First-principles data

With PBEsol, we obtain for BaZn2P2 (P-3m1) a volume of 21.4 Å³ per atom. As measured, BaZn2P2 (I4/mmm) has a volume of 21.37 Å³/atom (diffraction).

With vdW-DF2, we obtain for PbSnSeTe (No. 123) (-3% isotropic strain within the (001) plane) a volume of 34.0 Å³ per atom.

With PBEsol, we obtain for pyrochlore La2Ti2O7 (Fd-3m) a volume of 12.7 Å³ per atom. When La2Ti2O7 (P21) is measured, the volume is 12.65 Å³/atom (diffraction).

Calculations on ordered Si₀.₅Sn₀.₅ (No. 186) (+0.5% isotropic strain within the (0001) plane) with GFN1-xTB (tight binding) yield a volume of 27.7 Å³ per atom.

Calculations on Se (Pmma) (+1.2% biaxial strain in the (100) plane) with LDA yield a volume of 21.6 Å³ per atom. Experimentally, unstrained Se (P21/c) has a volume of 30.13 Å³/atom (diffraction).

With PBE, we obtain for TaVCN (P3m1) (+1.5% biaxial strain in the (10-10) plane) a volume of 10.4 Å³ per atom.

Calculations on ordered ZrS₀.₅Se₁.₅ (No. 156) with rev-vdW-DF2 yield a volume of 24.6 Å³ per atom.

With PBE, we obtain for ordered Mg₀.₇₅Zn₀.₂₅S (No. 221) (-2.25% isotropic strain within the (001) plane) a volume of 17.3 Å³ per atom.

With PBEsol, we obtain for TiSiC₂ (No. 160) (+1.2% [0001] uniaxial strain) a volume of 11.7 Å³ per atom.

Calculations on ordered Ge₀.₅Si₀.₅O₂ (No. 44) (under 5 GPa) with r2SCAN yield a volume of 16.4 Å³ per atom.

With PET-OMat-S (machine-learned potential), we obtain for spinel FeCr₂S₄ (No. 227) (under 5 GPa) a volume of 16.4 Å³ per atom. When FeCr2S4 (Fd-3m) at ambient pressure is measured, the volume is 17.85 Å³/atom (diffraction).

Calculations on AuAgSb (P4/nmm) with MACE-MPA-0 (machine-learned potential) yield a volume of 22.2 Å³ per atom.

With PBEsol, we obtain for HfZrTiN₃ (No. 44) (+1.6% [100] uniaxial strain) a volume of 11.0 Å³ per atom.

With PET-OMAD-S (machine-learned potential), we obtain for ordered In₀.₅Al₀.₅As₀.₅Sb₀.₅ (No. 160) (under 2 GPa) a volume of 27.6 Å³ per atom.

With PBE, we obtain for Sr₄As₂O (No. 139) a volume of 28.0 Å³ per atom.

With WC, we obtain for tetragonal LaC2 (I4/mmm) (-0.8% uniaxial strain along [001]) a volume of 16.3 Å³ per atom. In experiments on unstrained LaC2 (I4/mmm), the volume is 16.95 Å³/atom (diffraction).

Calculations on Li₆CdCl₈ (No. 225) with PBE yield a volume of 19.1 Å³ per atom.

With PET-MAD-S 1.6+D3(BJ) (machine-learned potential), we obtain for ordered InP₀.₅As₀.₅ (No. 115) (+1.6% isotropic strain within the (110) plane) a volume of 27.0 Å³ per atom.

With r2SCAN, we obtain for InCu (No. 123) a volume of 17.0 Å³ per atom.

Calculations on ordered Mg₀.₂₅Hg₀.₇₅O (No. 6) (under 2 GPa) with PBE yield a volume of 16.4 Å³ per atom.

With PBE, we obtain for Ge3Sb4 (P63/m) a volume of 34.6 Å³ per atom.

With rVV10, we obtain for CdSn₅Se₆ (No. 35) (+1% [010] uniaxial strain) a volume of 29.0 Å³ per atom.

With rev-vdW-DF2, we obtain for TiPtS₂Se₂ (No. 164) a volume of 20.5 Å³ per atom.

With PBE+U, we obtain for Ni4Pb2O9F2 (C2/m) a volume of 11.8 Å³ per atom.

With PET-OMat-S (machine-learned potential), we obtain for SnSb₂Se₂Te₂ (No. 166) (-1.6% isotropic strain within the (0001) plane) a volume of 28.5 Å³ per atom.

With GFN1-xTB (tight binding), we obtain for B1 GaAs a volume of 19.7 Å³ per atom. When GaAs (F-43m) is measured, the volume is 22.59 Å³/atom (diffraction).

With PBEsol, we obtain for MoP (P-6m2) (at 5 GPa) a volume of 13.9 Å³ per atom. Measurements on MoP (P-6m2) at ambient pressure find a volume of 14.35 Å³/atom (diffraction).

With PBEsol, we obtain for BaSrHf2O6 (Amm2) a volume of 13.9 Å³ per atom.

Calculations on ordered Sn₀.₅Si₀.₅O₂ (No. 216) with SevenNet-l3i5 (machine-learned potential) yield a volume of 22.8 Å³ per atom.

With RPBE, we obtain for Y₂PtPdBi₂ (No. 160) a volume of 26.0 Å³ per atom.

With PBE+U, we obtain for RbBaVO₃ (No. 64) a volume of 19.5 Å³ per atom.

With PBE, we obtain for BaPbZnO3 (Imm2) (at 2.5 GPa) a volume of 16.8 Å³ per atom.